At the DFT-r2SCAN level, ErPdAl (space group Pnma) shows a D_calc of 8.65 g cm⁻³, a decomposition energy (negative if stable) of -50 meV atom⁻¹ and a DOS at the Fermi level of 0.40 per eV per atom.
At the DFT-r2SCAN level, monoclinic Nb₁₈Ga₁₁Bi (space group C2, monoclinic) shows a formation energy per atom of -0.37 eV per atom.
At the the study of a defect (r2SCAN+rVV10, against HSE06's band edges) level, Ag on Al's site in Al2BiP (space group I-42d) shows a defect formation energy E_f (EF at midgap, most favorable chemical potentials) of 1.89 eV.
According to DFT-r2SCAN, Au3AsS4 (space group I-42m) has a D_calc of 7.44 g cm⁻³, a decomposition energy (negative if stable) of 250 meV atom⁻¹, an atomization energy per atom of 3.01 eV per atom and a DOS at the Fermi level of 0.03 per eV per atom.
According to DFT-r2SCAN, orthorhombic Nb₃PN (space group Cmcm, orthorhombic) has a compression modulus of 249 GPa.
At the DFT-r2SCAN level, a (001) slab of orthorhombic Ba₂Si (space group Pnma, orthorhombic) (remark: on (001), with the saddle 0.14 eV below the gas) shows an activation barrier Ea for dissociative adsorption of NH₃(g) calculated with the r2SCAN functional of 0.00 eV.
According to DFT-r2SCAN, a (213̄0) slab of hexagonal Ti₂MnFe₃ (space group P6₃/mmc, hexagonal) has a surface energy γ of 2.57 J m-2.
At the r2SCAN+U level, Nd8MnGa7O24 (space group P-1) shows an atomic volume of 11.6 Å^3/atom.
According to DFT-r2SCAN, Ag7Mg(P2O7)4 (space group C2) (remark: the magnetic order is undecided) has a total magnetic moment per atom of 0.02 Bohr magnetons per atom.
According to DFT (LDA), orthorhombic Ti₂S (space group Pnnm, orthorhombic) (compare: elements) has a calculated Eg (LDA) of 0.00 eV. In the lab, it shows a band gap of 0 eV (metallic, no gap).
At the DFT-r2SCAN level, half-Heusler ZrNiSn (remark: another defect is cheaper) shows an E_form of the lowest-energy stoichiometric antisite pair of 5.26 eV.
According to vdW-DF3-opt2, a (0001) slab of 1T-TiTe₂ has an E_vac − EF of 5.10 eV. In experiments on TiTe2 (1T-CdI2 type, P-3m1), the work function is 5.5 eV ((001) face, very-low-energy electron diffraction).
According to the study of doping limits (r2SCAN, against HSE06's band edges), tetragonal CaGeN₂ (space group I4̄2d, tetragonal) has an n-type dopability limit below the conduction-band minimum (CBM) of 1.42 eV.
At the r2SCAN+rVV10 level, triclinic Ca₁₆Mg₇CrBi₁₆ (space group P1, triclinic) shows a largest site-resolved magnetic moment of 3.86 μB, a volume magnetization μ0M of 0.00 T, a modulus of the electron spin polarization P(EF) of 0.00 % and a ferromagnetic stabilization energy relative to the lowest competing magnetic order of -4 meV per magnetic atom.
At the PBE0 level, monoclinic Ba₇Mg(O₂)₈ (space group Cm, monoclinic) (ISPIN = 1) shows a calculated energy gap of 5.09 eV.
According to DFT-PBEsol, hexagonal IrB (space group P6̄m2, hexagonal) has a calculated energy gap of 0.00 eV.
According to optB86b-vdW, Ga7SbP8Se32 (space group I222) has an atomic volume of 27.7 Å^3/atom.
At the DFT-HSE06 level, monoclinic CuGe₂P₃ (space group Cc, monoclinic) shows a calculated energy gap of 0.64 eV. Experimentally, CuGe2P3 (phase not stated) has a band gap of 0.9 eV (298 K).
At the RPBE level, the (111) surface of ZrNi2Rh (space group P4/mmm) shows a ΔE_ads of undissociated H₂O at the RPBE level of -0.53 eV.
At the DFT-HSE06 level, tetragonal Ag₂InGaS₄ (space group I4̄, tetragonal) shows a formation energy per atom of -0.60 eV per atom.
At the DFT-r2SCAN level, CoIr3 (space group I4/mmm) shows a D_calc of 19.46 g cm⁻³, a decomposition energy (negative if stable) of 3 meV atom⁻¹, an atomization energy per atom of 6.52 eV per atom and a DOS at the Fermi level of 0.73 per eV per atom.
According to r2SCAN+rVV10, rhombohedral MnAs₂Se₄ (space group R3̄m, rhombohedral) has a total magnetic moment per atom of 0.00 Bohr magnetons per atom.
At the DFT-r2SCAN level, hexagonal Sr₃FeN₃ (space group P6₃/m, hexagonal) shows a compression modulus of 61 GPa.
According to DFT-PBEsol, orthorhombic DyCoSn (space group Pnma, orthorhombic) has a weighted surface energy γ̄ (Wulff shape) of 1.33 J m-2, a Wulff area ratio A_{hkl}/A_total for the dominant form of 37 %, a flatness of the equilibrium crystal shape of 1.046, an equilibrium crystal shape (ECS) elongation of 1.19, an ECS sphericity of 0.94 and a 5 nm particle formation energy of -0.330 eV per atom.
According to RPBE, a (101̄3) slab of trigonal Sc₂Hf₃N₄ (space group P3̄m1, trigonal) (remark: on (10−13)) has a RPBE energy barrier for dissociative chemisorption of CO(g) of 0.00 eV.
At the r2SCAN+rVV10 level, CsBaVSe4 (space group P21/m) shows a formation energy per atom of -1.50 eV per atom.
At the a search for surface states (r2SCAN) level, anti-K2NiF4-type Ca₄P₂O shows a calculated band gap narrowing due to unoccupied surface states of 0.00 eV, a calculated band gap narrowing due to occupied surface states of 0.12 eV and a calculated total in-gap energy width of surface states of 0.12 eV.
According to r2SCAN+rVV10, cubic Cs₂MgFe(CN)₆ (space group Fm3̄m, cubic) has a shear elastic modulus of 18 GPa and an elastic modulus of 49 GPa.
At the DFT-r2SCAN level, a (110) slab of tetragonal CuAlTe₂ (space group I4̄2d, tetragonal) shows a valence band maximum below the vacuum level of 5.16 eV.
According to DFT-r2SCAN, Np2Ni3Si5 (space group Ibam) has a compression modulus of 139 GPa.
At the DFT-r2SCAN level, orthorhombic Au₂Ga (space group Cmc2₁, orthorhombic) shows a shear elastic modulus of 27 GPa and an elastic modulus of 75 GPa.
According to DFT-HSE06, orthorhombic TlV₂SbO₈ (space group Pnma, orthorhombic) has a total (electronic + ionic) dielectric constant of 11.7.